CTaTi [Imma, no. 74] / DFT (PBEsol) (remark: doubtful: the average over energy may be far from the value at the Fermi level itself, and can even change the other way) / density of states within about 0.4 eV of the Fermi level 0.634 states/eV per atom
Al3As2Sb [Imm2, no. 44], (010)-oriented surface, 18.6 Å thick film / DFT (PBEsol) / electron affinity 4.40 eV
baddeleyite titanium(IV) oxide, (001)-oriented surface, 4.9 Å thick film / DFT (PBE) / ionization energy 7.53 eV; vs lab value: TiO2 (P42/mnm): ionisation energy = 7.57 eV (single crystal, (001) face, UPS work function plus XPS valence-band edge)
ThSbTe [P4/nmm], neutral Sb vacancy, 24-atom cell, from the pure elements / DFT (r2SCAN) (remark: doubtful) / formation energy 1.37 eV